DFT results

Crystal	Symmetry	Case	Theory	Remark	Result	lab value
Ba3InO	Pm-3m	+1% biaxial strain in the (001) plane	r²SCAN	-	theoretical density 5.343 g/cc; mean nearest-neighbor separation 2.982 angstrom; shortest O–X distance (X in the first shell) 2.727 angstrom; longest O–neighbour distance in the first coordination sphere 2.781 angstrom; εzz (z normal to the (001) plane) -0.946 %	-
CoIn2	P4/mmm	-	N12-SX	-	average DOS within approximately ±0.2 eV of the Fermi level 0.386 states/eV per atom; mean magnitude of the group velocity on the Fermi surface 8.875 10⁵ m/s	-
ordered Zr0.5Hf0.5Ru	Fm-3m	-	HSE	-	formation energy from the elements -0.95 eV per atom	-
LiNbOsSn intermetallic	F-43m	-	GGA-PBEsol	-	Hill-averaged shear modulus GH 80.76 GPa; Hill-averaged Young's modulus 211.0 GPa; elastic constant C11 253.6 GPa; elastic constant C12 145.1 GPa; elastic constant C44 105.5 GPa	-
cadmium mercury zinc sulfide (CdHgZn2S4)	Cm	[010] axis strained uniaxially by -1.5%	evGW0@r2SCAN	-	calculated VBM–CBM gap 2.14 eV	-
tetragonal copper nitroprusside (FeCuC5N6O)	-	-2.4% equibiaxial strain in (001)	DSH	-	net spin moment 0.07 μB per atom	-
molybdenum hydride (Mo2H)	C2/m	-	r²SCAN	-	mean first-shell distance at the Mo site 2.016 angstrom	-
Mg4TeS2Se	Pmm2	-	LAK	doubtful	direction-averaged hole mass mh (harmonic mean) 0.692 m_e	-
CsSiS3	P-1	-	GGA-PBEsol	-	calculated VBM–CBM gap 2.21 eV	-
gallium aluminum nitride (Ga2AlN3)	P3m1	at 10 GPa	B1WC	-	calculated VBM–CBM gap 3.87 eV	Ga2AlN3 (alloy, P63mc): band gap = 4.09 eV (film, photoluminescence peak)
Ir4SeS3F4	R3m	-	r2SCAN+D3(BJ)	-	volume 16.2 Å³/atom	-
PbZn4S4Te	R3m	-	HSE	-	formation energy from the elements -0.70 eV per atom	-